Calculated properties

[r²SCAN+rVV10] orthorhombic Dy3Au4Zn2 (Pnma, no. 62): volume = 20.1 Å³ per atom
[DFT (r2SCAN)] ZnAlON (Pmc21): volume = 11.0 Å³ per atom
[DFT (r2SCAN)] triclinic NaCa2Ge3O8(OH) (P-1, no. 2): volume = 13.0 Å³ per atom
[r²SCAN+rVV10] triclinic copper metavanadate: volume = 10.7 Å³ per atom
[hybrid DFT (HSE06)] vanadium dioxide(B): volume = 11.3 Å³ per atom [experiment: volume 11.42 Å³/atom (diffraction)]
[r²SCAN+rVV10] Ba3Cd2In3 (Cmcm): volume = 33.7 Å³ per atom
[r²SCAN+U] monoclinic Ba3Ti4O9 (C2, no. 5): volume = 13.5 Å³ per atom
[DFT (r2SCAN)] PdGe2 (Pnnm): volume = 17.6 Å³ per atom
[DFT (r2SCAN)] triclinic AgMg4Ti5O16 (P1, no. 1): volume = 11.1 Å³ per atom
[DFT (r2SCAN)] tetragonal Ba3SnN (P4/mmm, no. 123), nonmagnetic calculation: volume = 33.9 Å³ per atom
[r²SCAN+rVV10] cubic Nb3W (Fm-3m, no. 225): volume = 17.2 Å³ per atom
[r²SCAN+U] monoclinic CoMnSb2O6 (C2/c, no. 15): volume = 12.1 Å³ per atom